Computed values

Formula & Space group & System & Theory & Cell volume per atom [Å³ per atom] & expt. \\
\hline
Hg3BN3 & No. 123 & - & PET-OMat-S (machine-learned potential) & 15.1 & - \\
Cu2GaAlO4 & No. 164 & - & RPBE & 11.1 & - \\
Li2MnCoAs2 & P-4m2 & -0.8% uniaxial strain along [100] & MACE-MPA-0 (machine-learned potential) & 15.0 & - \\
B2SbP & P-4m2 & - & DFT-PBEsol & 14.5 & - \\
InGa2Al2N5 & No. 160 & - & MACE-MPA-0+D3(BJ) (machine-learned potential) & 11.7 & - \\
wurtzite InN & P63mc & - & DFT-PBE & 16.1 & volume 15.39 Å³/atom (diffraction) \\
La2NiTi3O10 & No. 119 & -1.5% (110) biaxial strain & DFT-PBEsol & 11.3 & - \\
lonsdaleite Ge & - & +2.4% strain applied along the [11-20] axis & DFT-r2SCAN & 23.2 & unstrained Ge (Fd-3m): volume 22.63 Å³/atom (298 K, diffraction) \\
In4AlGaSe3S3 & No. 8 & +2% (001) biaxial strain & SevenNet-l3i5+D3(BJ) (machine-learned potential) & 23.0 & - \\
BaHfS3 & No. 156 & - & PET-MAD-S 1.6 (machine-learned potential) & 25.2 & - \\
B2NP & No. 156 & - & DFT-PBEsol & 8.7 & - \\
ZrTa4C5 & No. 166 & +2.4% strain applied along the [0001] axis & DFT-PBEsol & 11.4 & - \\
Ag2CuTi & No. 123 & under 16 GPa & SevenNet-0 (machine-learned potential) & 14.2 & - \\
AgCuNiSn & F-43m & - & PET-OMat-S (machine-learned potential) & 15.5 & - \\
CuScO2 & No. 225 & under 8 GPa & r²SCAN+D3(BJ) & 9.1 & CuScO2 (P63/mmc) at ambient pressure: volume 12.78 Å³/atom (200 K, diffraction) \\
Cd2ZnSTe2 & No. 44 & - & Stillinger-Weber (force field) & 28.8 & - \\